Simulation summary

formula	symmetry	case	theory	remark	result	observed
monoclinic TiNbGe2Si2	C2, no. 5	under biaxial strain of +1.6% in the (100) plane	PET-MAD-S 1.6 (machine-learned potential)	-	energy relative to the unstrained cell 7.715 meV/atom; mean in-plane stress, positive in tension 4.984 GPa	-
Hf3TiO8	P-4m2	-	HSE	-	calculated smallest direct gap 3.850 eV	-
BN	P-6m2	-	LDA	-	shear modulus (Hill average) 98.07 GPa; Young's modulus (Hill average) 239.6 GPa; elastic constant C11 922.5 GPa; elastic constant C12 222.6 GPa; elastic constant C13 0.60 GPa	BN (cubic, F-43m): shear modulus 409 GPa; BN (h-BN, P63/mmc): Young's modulus 84 GPa (ceramic, 298 K)
cubic SrCaFeNbO6	F-43m, no. 216	-	GGA-PBEsol	-	volume 11.4 Å³ per atom	-
monoclinic PtCu5	C2/m, no. 12	-	r²SCAN	-	lattice constant a 10.75 Å; lattice constant b 2.692 Å; lattice constant c 5.231 Å; density 11.60 g/cm³; mean distance to the nearest neighbour 2.522 Å; β of the conventional cell 104.0 °	-
Ti3Fe6Sn2C	P-3m1	-	r²SCAN	-	density of states within about 0.4 eV of the Fermi level 0.343 states/eV per atom	-
tetragonal Mg3SSe2	I-4m2, no. 119	-	AM05	doubtful	hole mass (harmonic mean over directions) 0.609 m_e	-
InGa4As5	Imm2	-	LDA	-	volume 23.2 Å³ per atom	-
In3GaSe4	P3m1	-	LDA	without LO-TO splitting	highest zone-center phonon frequency 266 cm⁻¹	-
orthorhombic Pb2BiNbO6	Amm2, no. 38	-	GGA-PBE	doubtful	mean electron effective mass 0.64 electron masses	-
tetragonal LiCuIn2Se4	I-4, no. 82	under biaxial strain of -2.4% in the (001) plane	GGA-PBE	-	strain normal to the (001) plane 2.782 %	-
tetragonal LaSnPd2	P4/mmm, no. 123	-	GGA-PBE	-	density 8.938 g/cm³; mean distance to the nearest neighbour 3.055 Å; lattice constant a 4.852 Å; lattice constant c 3.713 Å; mean distance from the Pd site to its 12 nearest neighbours 3.180 Å	-
tetragonal CaHfO2S	P4/mmm, no. 123	at 9 gigapascals	SevenNet-l3i5 (machine-learned potential)	-	volume 15.9 Å³ per atom	-
orthorhombic WCrGe2Si2	Amm2, no. 38	-	r²SCAN	-	formation energy 0.00 eV per atom	-
rock-salt LaP	Fm-3m	-	PW91	doubtful	density of states within about 0.2 eV of the Fermi level 0.081 states/eV per atom	-
orthorhombic Hf2SnGeO8	Immm, no. 71	ε = +2.4% along [100], all other strain components zero	GGA-PBEsol	-	lowest optical phonon at the zone centre (negative if imaginary) 52.13 cm⁻¹; mean electronic relative permittivity 4.725; long-wavelength refractive index (mean over directions) 2.174	-
triclinic Zr3Se2S4	P-1, no. 2	under biaxial strain of -0.5% in the (001) plane	PBE+D3(BJ)	-	volume 22.4 Å³ per atom	-
orthorhombic Ti2NbVO8	Pmmm, no. 47	-	HSE	-	largest spin moment on one atom 1.254 μB	-
CaPt2P2	I4/mmm	-	GGA-PBEsol	-	volume 16.6 Å³ per atom	-
tetragonal Sn4ZnS5	I4/mmm, no. 139	-	r²SCAN	doubtful: the gap is so narrow that the bands may be inverted	mean electron effective mass 0.26 electron masses	-
Ba2ScTaO6	P4/mmm	+1.5% biaxial strain in the (110) plane, other dimensions held	GGA-PBE	-	calculated smallest direct gap 1.262 eV	unstrained Ba2ScTaO6 (Fm-3m): band gap 4.66 eV (powder, diffuse reflectance)
matlockite-type SrFBr	P4/nmm	-	HSE06@PBE	-	calculated band gap 6.40 eV	-
IrPt2Ni5Si8	Pm	-1.2% biaxial strain in the (001) plane	PET-MAD-S 1.6 (machine-learned potential)	-	energy relative to the unstrained cell 4.014 meV/atom; mean in-plane stress, positive in tension -4.175 GPa	-
trigonal CdZnSSe	P3m1, no. 156	under biaxial strain of +2.4% in the (0001) plane	PBE+D4	without LO-TO splitting	highest zone-center phonon frequency 304 cm⁻¹	-